Calculated properties

[DFT-HSE06] Ba3As in R-3m, (11-20) surface, 4.6 Å film: work function = 2.1 eV
[DFT-PBEsol] Ba2MnB2O6 in C2/m, no. 12 (remark: not the ground state): volume = 13 Å³/atom
[DFT-r2SCAN] Na6OTe2 in P-3m1, no. 164, neutral vacancy on the Te sublattice, 27-atom cell, from the pure elements: formation energy = 4.3 eV
[DFT-HSE06] Ru2CoNi3 in P3m1, no. 156, (11-20) surface plane, 5.2 Å film: calculated band gap = 0.0 eV
[DFT (LDA)] Li3TaO4 (lithium orthotantalate) in P2/c, no. 13, neutral vacancy on the Li sublattice (site 1 of 6), 48-atom cell: net spin moment of the cell = 1.003 μB, largest spin moment on one atom = 0.403 μB
[HSE06+D3(BJ)] HfTiSnS6 in Cm, no. 8, neutral vacancy on the S sublattice (next to 1 Sn and 2 Ti), 27-atom cell: calculated widest gap near the Fermi level = 0.543 eV, calculated gap between filled and empty levels = 0.000 eV
[DFT (LDA)] In6GaPAs6 in R3m, no. 160, neutral interstitial O atom, 42-atom cell, from the pure elements (remark: doubtful: it includes the strain energy of another functional's geometry): formation energy = -1.1 eV
[HISS] AgAl3 in P4/nmm, no. 129, (100) surface plane, 10.1 Å film: work function = 4.2 eV
[DFT (LDA)] TiCoGa2 in Cmcm, no. 63: calculated band gap = 0.0 eV
[r2SCAN+rVV10] TiMn2S6, two-dimensional structure: largest spin moment on one atom = 3.082 μB
[r2SCAN+rVV10] Fe7Ga3 in C2/m, no. 12, (100) surface plane, 12.7 Å film: magnetic moment = 1.7 μB/atom
[DFT-HSE06] FeCoPt2 in Cm, no. 8, (010) surface plane, 5.4 Å film: work function = 4.7 eV
[DFT-HSE06] Ag2CuAl4 in Imm2, (010) surface, 9.6 Å film: calculated band gap = 0.0 eV
[SOGGA11] W (tungsten), Na substitutional, 1 in 32: density of states within about 0.4 eV of the Fermi level = 0.449 states/eV per atom
[DFT-PBEsol] TiNbMo2Al12 in I4/mmm, no. 139, neutral Mo-on-Al antisite defect (next to 8 Al, 2 Nb and 2 Ti), 32-atom cell: density of states within about 0.4 eV of the Fermi level = 0.436 states/eV per atom
[DFT-r2SCAN] FeAlSi in I4mm, no. 107, Ni substituting for Al, 1 in 9: density of states within about 0.4 eV of the Fermi level = 0.191 states/eV per atom, spin polarisation near the Fermi level = 41.34 %, net spin moment of the cell = 6.001 μB, largest spin moment on one atom = 1.014 μB
[DFT-PBEsol] Y5HfP6 in C2/m, (010) surface, 11.7 Å film: surface energy = 1.6 J/m2
[DFT-HSE06] Sr2Cu3InSn4 in C222, no. 21: density of states within about 0.4 eV of the Fermi level = 0.234 states/eV per atom
[LDA+SOC] RbK2OsO4 in I-4m2, no. 119, (100) surface plane, 6.3 Å film: magnetic moment = 0.1 μB/atom
[DFT (LDA)] Nb3MoWAl in Cm (remark: doubtful: it includes the strain energy of another functional's geometry): energy of mixing from Mo4WAl and Nb4WAl in the C2/m structure = 5.008 meV/atom
[DFT-PBEsol] Mg2NdSi2 in P4/mmm, no. 123: magnetic moment = 0.7 μB/atom
[HISS] Na10AsPO8Te2 in P-4m2 (remark: doubtful): hole mass (harmonic mean over directions) = 1.718 m_e
[SCAN+rVV10] Bi3SbSTe5 in Cm, no. 8, neutral Bi-on-Te antisite defect (site 2 of 5), 30-atom cell, from the pure elements (remark: doubtful: it includes the strain energy of another functional's geometry): formation energy = 1.2 eV
[DFT-r2SCAN] 2H-tantalum disulfide, two-dimensional structure, 3 layers: work function = 6.1 eV [lab value: TaS2 (P63/mmc): work function = 5.6 eV]
[DFT-r2SCAN] TaMnPt2 in I4/mmm, (100) surface, 5.8 Å film (remark: doubtful: it includes the strain energy of another functional's geometry): surface energy = 2.3 J/m2
[DFT-r2SCAN] Pd4AgAu3Zn2 in Amm2: bulk modulus = 153 GPa
[DFT-PBEsol] Pt5Al in P-62m, no. 189, neutral vacancy on the Al sublattice, 36-atom cell, Al-rich: formation energy = 4.0 eV
[PET-MAD-S 1.6+D3(BJ) (machine-learned potential)] Mo2SSeTe2 in C2/m (remark: without LO-TO splitting): highest zone-center phonon = 370 cm-1
[HSE12s] Rh14CuAl in P4/mmm, no. 123: density of states within about 0.4 eV of the Fermi level = 0.781 states/eV per atom
[PBEsol+D3] Sn3Si3N8 in C2, Ga substituting for Si (site 2 of 2), 1 in 6: net spin moment of the cell = 1 μB, largest spin moment on one atom = 0.182 μB
[DFT-r2SCAN] Ca4PdPt3In2 in P1, no. 1: transverse speed of sound in a polycrystal = 1.963 km/s, elastic Debye temperature = 231.1 K
[v2-sregTM] TiTa2Ru5Al2 in P4/mmm, Fe substituting for Ru (next to 8 Al), 20% Fe: density of states within about 0.4 eV of the Fermi level = 0.521 states/eV per atom